Calculated properties

Task: estimate the HSE06 hybrid DFT result for LaNdO3 [P3m1, no. 156].
Answer: maximum spin magnetic moment on a single atom 2.810 μ_B

Q: What does HSEsol give for stannite Cu2MnSnS4 [I-42m]?
A: The maximum spin magnetic moment on a single atom is 4.403 μ_B.
When it is measured, the ordered moment is 4.28 μB (single crystal, for Mn, 2 K, single-crystal neutron diffraction).

Task: estimate the vdW-DF-cx result for a neutral molybdenum self-interstitial in 2H-MoS2 [P6_3/mmc, no. 194] (24-atom supercell).
Answer: maximum spin magnetic moment on a single atom 0.028 μ_B

Q: What does DFT (PBEsol) give for the (11-20) surface of KMgNiO6I [P312] (5.2 Å film)?
A: The maximum spin magnetic moment on a single atom is 0.943 μ_B.

Task: estimate the HSE06 hybrid DFT result for Pr2O3 [P-3m1, no. 164].
Answer: maximum spin magnetic moment on a single atom 1.892 μ_B

Q: What does revPBE give for the (0001) surface of hcp Gd [P63/mmc] (8.7 Å film)?
A: The maximum spin magnetic moment on a single atom is 8.336 μ_B.

Q: What does DFT-LDA give for the neutral molybdenum vacancy (next to 3 S and 3 Te) in ordered MoS1.5Te0.5 [P3m1, no. 156] (24-atom supercell)?
A: The maximum spin magnetic moment on a single atom is 0.000 μ_B.

Q: What does DFT (PBE) give for ZnFe2O4 [I41/amd]?
A: The maximum spin magnetic moment on a single atom is 3.785 μ_B.
In experiments on ZnFe2O4 (Fd-3m), the ordered moment is 3 μB (single crystal, for Fe, 6 K, single-crystal neutron diffraction).

Task: estimate the PBEsol+D3(BJ) result for a neutral Se vacancy (site 2 of 2) in Hg6SSe2Te3 [P3m1] (36-atom cell).
Answer: maximum spin magnetic moment on a single atom 0.000 μ_B

Q: What does r2SCAN meta-GGA give for BiSbMnFeO6 [R3, no. 146]?
A: The maximum spin magnetic moment on a single atom is 3.749 μ_B.

Task: estimate the PBE+D3(BJ) result for phosphorus substituting for tellurium (site 2 of 4) in a sheet of BiSbSeTe2 (1 out of 8).
Answer: maximum spin magnetic moment on a single atom 0.178 μ_B

Task: estimate the DFT (PBE) result for the (100) facet of MgCoO2 [Pmn2_1, no. 31] (d_slab = 6.6 Å) (remark: not the ground state).
Answer: maximum spin magnetic moment on a single atom 2.352 μ_B

Q: What does DFT (PBEsol) give for H12CrN4Cl2I [C2/m, no. 12]?
A: The maximum spin magnetic moment on a single atom is 2.842 μ_B.

Q: What does DFT (PBEsol) give for the neutral tin vacancy in CdSnF6 [R-3, no. 148] (32-atom simulation cell, +1.2% equibiaxial strain parallel to (0001))?
A: The maximum spin magnetic moment on a single atom is 0.865 μ_B.

Q: What does DFT-LDA give for CsMnSb [P4/nmm, no. 129]?
A: The maximum spin magnetic moment on a single atom is 4.248 μ_B.
Experiment gives CsMnSb (P4/nmm) an ordered moment of 4.31 μB (for Mn, at 10 K, by neutron diffraction).

Q: What does WC give for the (001) facet of rutile-type CrO2 (d_slab = 4.4 Å)?
A: The maximum spin magnetic moment on a single atom is 3.426 μ_B.

Task: estimate the DFT (PBE) result for the (110) facet of GdLi [Pm-3m, no. 221] (d_slab = 5.2 Å).
Answer: maximum spin magnetic moment on a single atom 7.144 μ_B

Q: What does DFT (PBE) give for Mn2AlAs [P2_1, no. 4]?
A: The maximum spin magnetic moment on a single atom is 2.146 μ_B.

Q: What does PBE+U give for Bi2FeAlO6 [R3, no. 146]?
A: The maximum spin magnetic moment on a single atom is 3.885 μ_B.

Task: estimate the DFT (PBE) result for the neutral nitrogen vacancy in Ge3N4 [I-43d, no. 220] (28-atom supercell).
Answer: maximum spin magnetic moment on a single atom 0.067 μ_B

Task: estimate the optB88-vdW result for a (110) film of CuZnO2 (about 8 Å thick ({110} on the underlying tetragonal axes), with Ge for the outermost Cu) (remark: doubtful: the run may have ended in a false, metastable or unconverged electronic or spin state).
Answer: maximum spin magnetic moment on a single atom 0.002 μ_B

Q: What does LAK give for MnCoF4 [Cmm2]?
A: The maximum spin magnetic moment on a single atom is 4.617 μ_B.

Task: estimate the r2SCAN meta-GGA result for MoCoSi [F-43m].
Answer: maximum spin magnetic moment on a single atom 0.515 μ_B

Q: What does rev-vdW-DF2 give for a two-dimensional crystal of CoCrS2Br2 [Pmm2, no. 25] (1L nanosheet)?
A: The maximum spin magnetic moment on a single atom is 2.762 μ_B.

Q: What does r2SCAN meta-GGA give for hexagonal perovskite RbNiCl3?
A: The maximum spin magnetic moment on a single atom is 1.597 μ_B.
When RbNiCl3 (P63/mmc) is measured, the ordered moment is 1.6 μB (for Ni, extrapolated to 0 K).

Q: What does rev-vdW-DF2 give for a two-dimensional crystal of MnPS3 [C2/m, no. 12] (2L) (remark: not the ground state)?
A: The maximum spin magnetic moment on a single atom is 4.270 μ_B.

Q: What does DFT (PBE) give for the (110) facet of GdO [F-43m, no. 216] (d_slab = 5.7 Å) (remark: not the ground state)?
A: The maximum spin magnetic moment on a single atom is 6.746 μ_B.

Task: estimate the r2SCAN+rVV10 result for Ba2RuSnO6 [Fm-3m, no. 225].
Answer: maximum spin magnetic moment on a single atom 1.527 μ_B

Q: What does r2SCAN+D4 give for In4Ga12Te4SbSe11 [P3m1] (remark: doubtful: the moment doesn't fit the electron count, so bands are partly filled on this k-mesh)?
A: The maximum spin magnetic moment on a single atom is 0.048 μ_B.

Task: estimate the DFT (PBEsol) result for MgFe2SnO6 [R3, no. 146].
Answer: maximum spin magnetic moment on a single atom 3.657 μ_B

Task: estimate the PW91 result for carbon substituting for nitrogen in wurtzite AlN [P6_3mc, no. 186] (1 out of 18).
Answer: maximum spin magnetic moment on a single atom 0.431 μ_B

Q: What does PBEsol+D3(BJ) give for a neutral arsenic antisite on the gallium site in cubic GaAs (54-atom supercell)?
A: The maximum spin magnetic moment on a single atom is 0.013 μ_B.